Simulation summary

With vdW-DF-C09, we obtain for the (11-20) surface of HfAuN [R-3m] (10.5 Å film) an electron affinity (EA) of 3.93 eV.
Calculations on the neutral gold vacancy (VAu) (4-fold site) in Sr$_2$Au$_3$Zn$_4$Sn [#115] (30-site supercell, all Δμ = 0 relative to the elemental phases) with r²SCAN yield a formation energy of 1.06 eV.
As measured, undoped TaNO (P21/c) has an optical gap of 2.4 eV (at an unstated temperature, by diffuse reflectance). With HSE06, we obtain for a calcium-for-tantalum substitution (CaTa) in beta-TaNO (site fraction 1/8) (remark: doubtful: the cells may be in different spin or electronic states, so their differences needn't come from the stated change) a calculated largest gap near E$_F$ of 2.049 eV and a calculated E$_{LUMO}$ − E$_{HOMO}$ of 0.000 eV.
With r²SCAN, we obtain for Na2MnH6 [Fm-3m, No. 225] a formation energy per atom of -0.17 eV per atom.
Calculations on substitutional vanadium on the Sn site in stannite Cu2HgSnTe4 (1 in every 4 substituted) with r²SCAN yield a lattice constant a of 6.204 angstrom, a cell length c of 12.39 angstrom, a mean distance between the dopant and its 4 nearest neighbours of 2.645 angstrom and a change in average atomic volume of -1.593 %.
Calculations on SrZn$_2$F$_6$ [#162] with CAM-B3LYP yield a calculated bandgap energy of 10.17 eV.
With HSE06, we obtain for TaMoSi$_2$C$_4$ [#156] a density of states N(E) averaged over approximately E$_F$ ± 0.2 eV of 0.303 states/eV per atom.
Calculations on a neutral Si-on-Ge antisite (site 4 of 7) in Sn3Ge7Si6 [R3m] (48-atom cell, from the pure elements) with MACE-MPA-0 (machine-learned potential) yield a formation energy of 0.08 eV.
Calculations on a (0001) thin film of Li (~15 Å thick, outermost Li replaced by Ag) with HSE06 yield a calculated bandgap energy of 0.00 eV.
With PBEsol, we obtain for a (100) thin film of K$_2$MgGeSe$_4$ (approximately 12 Å thick, indexed in the ordered unit cell, with S on the outermost Se sites) an ionization potential (IP) of 5.72 eV.
Calculations on the (11-20) surface of CaSn2Te3 [P-3m1] (6.7 Å film) with SOGGA (remark: doubtful: it includes the strain energy of another functional's geometry) yield a surface energy σ of 0.58 J/m2.
Calculations on Ba$_3$In$_2$Bi$_4$(010) surface [#12] (t$_{film}$ = 7.4 Å) with optB88-vdW yield an electron affinity (EA) of 3.28 eV.
Calculations on YFePdSi$_2$(100) surface [#119] (t$_{film}$ = 7.9 Å) with PBEsol yield a density of states N(E) averaged over approximately E$_F$ ± 0.2 eV of 0.685 states/eV per atom, an electron spin polarization in an energy window around E$_F$ of -0.93 % and a largest local magnetic moment (spin contribution) of 1.371 μB.
Calculations on Sr$_2$SbBr [#141] with LDA yield a bulk elastic modulus of 33 GPa.
Calculations on a (100) thin film of Rh$_4$NiZn (~13 Å thick, indexed on the ordered crystal's axes) with HSE06 yield an E$_{vac}$ − E$_F$ of 4.85 eV.
Calculations on a tellurium-for-selenium substitution (TeSe) (site 1 of 2) in Pd$_3$AgSe$_6$ [#146] (site fraction 1/24) with r²SCAN yield a ΔE$_{sub}$ of 0.06 eV.
With HSE06, we obtain for the neutral magnesium vacancy (VMg) (site 5 of 5) in Mg$_{14}$InBi [#123] (32 atoms per supercell) a density of states N(E) averaged over approximately E$_F$ ± 0.4 eV of 0.358 states/eV per atom.
With HSE06, we obtain for ScPdCuSn(110) surface [#216] (t$_{film}$ = 9.1 Å) a calculated bandgap energy of 0.00 eV.
With HISS+SOC, we obtain for GaAl$_2$P$_3$(110) surface [#36] (t$_{film}$ = 7.6 Å) a calculated lowest direct band-gap energy E$_{dir}$ of 2.956 eV.
Calculations on SiGeC$_2$ [#8] with HSEsol (remark: doubtful: it includes the strain energy of another functional's geometry) yield a mixing enthalpy with respect to P63mc SiC and P63mc GeC of 5.494 meV atom⁻¹.
With r²SCAN+D3(BJ), we obtain for a sheet of WMoSSe3 [P21/m] (2 layers) an energy of cleavage of 0.47 J/m2.
Calculations on Tl$_2$TiCl$_2$Br$_4$ [#12] with r²SCAN yield an average volume per atom of 29.6 Å³ per atom.
With r²SCAN+D3(BJ)-ATM, we obtain for a neutral W vacancy in Ba3WO5Cl2 [P21/m] (44-atom cell, from the pure elements) (remark: doubtful: it includes the strain energy of another functional's geometry) a formation energy of 14.07 eV.
Calculations on a sheet of TiMo2S3Se3 [Cm] (2 layers) with r²SCAN+rVV10 (remark: doubtful) yield an ionization potential (IP) of 6.00 eV.